Calculated properties

lead sulfide PbS [#225], same cell size and shape as PbSe | DFT-HSE06 | calculated band gap 1.17 eV; vs lab value: unstrained PbS (Fm-3m): band gap = 0.41 eV (direct)
lanthanum silver aluminum oxide LaAg₂AlO₄ [#12], 10 GPa | revPBE+D3(BJ) | calculated band gap 1.45 eV
rubidium platinum fluoride Rb₂PtF₆ [#164] | DFT-PBE | calculated band gap 2.61 eV
cubic GeTe | DFT-PBEsol | calculated band gap 0.19 eV; vs lab value: GeTe (R3m): optical gap = 0.8 eV (crystalline, approximate absorption edge, probably Burstein-shifted above the true gap)
tungsten molybdenum sulfide WMoS₄ [#187], -2% [112̄0] uniaxial strain | PBE+D3(BJ) | calculated band gap 0.82 eV; vs lab value: unstrained WMoS4 (alloy, P63/mmc): band gap = 1.4 eV (photoluminescence at ambient conditions)
wurtzite GaP [P63mc] | GW (G0W0 from PBE) | calculated band gap 2.13 eV; vs lab value: GaP (P63mc): band gap = 2.19 eV (nanostructure, film, 10 K, photoluminescence excitation)
PbSiC₂ [#115] | HSE06+D3(BJ) | calculated band gap 1.90 eV
Mo₂S₂SeTe [#156], -2% [112̄0] uniaxial strain | DFT-HSE06 | calculated band gap 0.63 eV
CuSc₂SiN₄ [#187] | PW91 | calculated band gap 0.00 eV
InAl₃N₂As₂ [#156], P3m1 ordering, 28% unlike pairs | DFT-PBE | calculated band gap 0.00 eV
hafnium titanium silicide HfTi₃Si₈ [#38] | DFT-r2SCAN | calculated band gap 0.00 eV
Zr2NiZnGe2 [Immm], -1.6% biaxial strain in the (010) plane | DFT-PBE | calculated band gap 0.00 eV
zinc-blende SiGe | DFT-HSE06 | calculated band gap 1.20 eV; vs lab value: Si0.5Ge0.5 (alloy, amorphous): optical gap = 1.45 eV (film, hydrogenated a-Si,Ge:H, about 50 at.% Ge, glow discharge, Tauc plot)
hafnium molybdenum sulfide HfMo₃S₈ [#187], same cell size and shape as TiMo₃S₈ | PBE+D3(BJ) | calculated band gap 0.00 eV
strontium ruthenium tin oxide Sr₂RuSnO₆ [#87], +2.4% strain along the [100] axis, no transverse cell relaxation | vdW-DF-C09 (remark: not the ground state) | calculated band gap 0.00 eV
InBi intermetallic [#186] | DFT-HSE06 | calculated band gap 0.00 eV
mercury tin selenide HgSnSe₂ [#166] | r2SCAN+rVV10 | calculated band gap 0.00 eV
barium mercury tin sulfide Ba₄HgSnS₆ [#164] | HSE06@PBE | calculated band gap 1.49 eV
1T-CrSe₂ | DFT-HSE06 | calculated band gap 0.00 eV; vs lab value: CrSe2 (1H (trigonal prismatic) monolayer, P63/mmc): band gap = 0.75 eV (monolayer, film, nanostructure, scanning tunneling spectroscopy)
GeSiO₄ [#143], P3 ordering, 62% unlike pairs | DFT-PBE | calculated band gap 3.69 eV
MnWCoNi intermetallic [#69], -1.5% isotropic strain within the (001) plane | DFT-r2SCAN | calculated band gap 0.00 eV
scandium aluminum nitride ScAlN₂ [#12], shear strain of +3% between the [010] and [100] directions | DFT (LDA) | calculated band gap 0.58 eV
indium aluminum oxide InAlO₃ [#167] | DFT-r2SCAN | calculated band gap 2.63 eV
GaSBr [#59], -3.6% [010] uniaxial strain | GW (G0W0 from PBE) | calculated band gap 2.24 eV
calcite LuBO₃, same cell size and shape as InBO₃ | DFT-r2SCAN | calculated band gap 5.98 eV
SnGe2N4 [Pm] | GLLB-SC | calculated band gap 2.04 eV
SnLi₄S₃O [#36] | DFT-PBE | calculated band gap 1.75 eV
magnesium zinc oxide MgZnO₂ [#31], +1% isotropic strain within the (001) plane | DFT-PBE | calculated band gap 1.82 eV; vs lab value: MgZnO2 (alloy, P63mc): band gap = 4.5 eV (film)
KNaBi2Hf4O12 [Pmm2] | HSE06@PBE | calculated band gap 5.01 eV
strontium aluminum niobium oxide Sr₂AlNbO₆ [#123], +0.8% isotropic strain within the (001) plane | optB88-vdW | calculated band gap 0.35 eV
AgInBi₂ intermetallic [#187] | AM05 | calculated band gap 0.00 eV
tungsten hafnium telluride WHfTe₄ [#187], 4 GPa | rev-vdW-DF2 | calculated band gap 0.00 eV